Simulation summary

formula & space group & functional & result & expt. \\
\hline
cubic Ba2NiWO6 & Fm-3m & r2SCANh & local spin moment on Ni 1.73 Bohr magnetons & ordered moment = 2.3 μB (perovskite, for Ni, neutron diffraction) \\
antiferroelectric KCN & - & r2SCAN+D4 & formation enthalpy -0.38 eV atom⁻¹ & KCN (cubic, Fm-3m): formation enthalpy = -113.4 kJ/mol (298 K) \\
CuInTe2 & I-42d & PBEsol & K_0 51 GPa & bulk modulus = 36 GPa \\
tetragonal Gd2CuO4 & I4/mmm & r2SCAN & formation enthalpy -2.88 eV atom⁻¹ & - \\
1T-SnS2 & - & PBE0 & a-axis lattice constant 3.663 angstrom; cell parameter along the c axis 6.807 angstrom & a = 3.63 Å (CdI2 type) \\
cubic NbN & Fm-3m & PET-MAD (a learned potential that was trained on r2SCAN), at its own relaxed structure and not DFT's & cell volume per atom 10.8 Å^3/atom & volume = 10.50 Å³/atom (diffraction) \\
tetragonal Ca12Al14O33 & I-4 & HSE06 & computed minimum direct band gap 3.23 eV & Ca12Al14O33 (I-43d): band gap = 6.5 eV (undoped insulator, to cage conduction band) \\
orthorhombic CsSCN & Pnma & rVV10 & elastic constant C33 35.6 GPa; elastic constant C44 2.8 GPa; elastic constant C66 3.8 GPa & - \\
monoclinic Bi2O3 & - & vdW-DF-cx & cell volume per atom 16.3 Å^3/atom & volume = 16.47 Å³/atom (diffraction) \\
ZnTe & F-43m & LAK & zone-centre transverse optical phonon frequency 171 cm-1 & zone-centre TO phonon = 177 cm⁻¹ (300 K) \\
cubic SrB6 & Pm-3m & revPBE & a-axis lattice constant 4.221 angstrom & a = 4.19 Å (cubic hexaboride) \\
trigonal CaZn2P2 & P-3m1 & revPBE+D3 & a-axis lattice constant 3.960 angstrom; cell parameter along the c axis 6.659 angstrom & a = 4.038, c = 6.836 Å (CaAl2Si2 type, X-ray diffraction) \\